DFT results

compound  symmetry  measured  method  E_f [eV atom⁻¹]
Li2LuCu2Te4  R-3m, rhombohedral  -  r2SCAN+D4  -0.84
cristobalite-type BAsO4  -  -  HSE06 hybrid DFT  -1.76
Fe2CoNi8  C2/m  -  r2SCAN meta-GGA  -0.07
Hf2ZrO6  C2/m, monoclinic  -  r2SCAN0  -3.77
NiMn4O5  I4/m, tetragonal  -  r2SCAN+U  -1.81
Pd3Te4  Fd-3m, cubic  -  r2SCAN meta-GGA  -0.34
ScWC2  P6_3/mmc, hexagonal  -  r2SCAN meta-GGA  -0.45
La9Ce3N13  R3, rhombohedral  -  r2SCAN meta-GGA  -1.50
Cu3Ta7O19  P6_3/m, hexagonal  -  r2SCANh  -2.69
CdBe2Te3  Cc, monoclinic  -  r2SCAN+rVV10  -0.45
Ni3Sn4  C2/m, monoclinic  formation enthalpy = -168 kJ/mol  r2SCAN meta-GGA  -0.17
rutile-type MnF2  -  formation enthalpy = -189 kcal/mol (298 K)  r2SCAN meta-GGA  -2.89
Li2CuVSe2S2  Cmm2, orthorhombic  -  r2SCAN meta-GGA  -1.01
VRe4N3  P63/mmc  -  r2SCAN meta-GGA  -0.39
Sn4Sb  I4_1/a, tetragonal  -  r2SCAN meta-GGA  0.11
beta-SiB3  -  -  r2SCAN+rVV10  -0.04
Ag3AuSe2  I4_132, cubic  formation enthalpy = -77.17 kJ/mol (powder, 298.15 K, EMF of solid-state galvanic cells)  HSE06 hybrid DFT  -0.17
TlBaTiNbO6  R3m, rhombohedral  -  HSE06 hybrid DFT  -2.64
HfIr3H  P4mm, tetragonal  -  r2SCAN meta-GGA  -0.64
MgCoAlB6  Pmma, orthorhombic  -  r2SCAN meta-GGA  -0.22
TaPdPt2  Pmmn, orthorhombic  -  r2SCAN meta-GGA  -0.72
Pd8Ge  Cmmm  -  r2SCAN meta-GGA  -0.18
umbite (K2ZrSi3O9·H2O)  -  -  r2SCAN meta-GGA  -2.73
NbAl5  P-62c, hexagonal  -  r2SCAN meta-GGA  -0.23
Mn2AlHf2N5  R3m  -  r2SCAN meta-GGA  -1.37
Ba3LaZr2Ti2N8  Cm  -  r2SCAN+rVV10  -1.59
LiTi2N3  Cmcm, orthorhombic  -  r2SCAN meta-GGA  -1.57
K3(O2)I  P4/mmm, tetragonal  -  r2SCAN+rVV10  -1.38
YAlTiO5  C2/c, monoclinic  -  r2SCAN meta-GGA  -3.49
NaAu4Ga2  P2_1/c, monoclinic  -  r2SCAN+rVV10  -0.28
cubic KTaO3  -  formation enthalpy = -1408 kJ/mol (perovskite, powder, calorimetry)  HSE06 hybrid DFT  -2.74
SrIr2As2  I4/mmm, tetragonal  -  r2SCAN meta-GGA  -0.70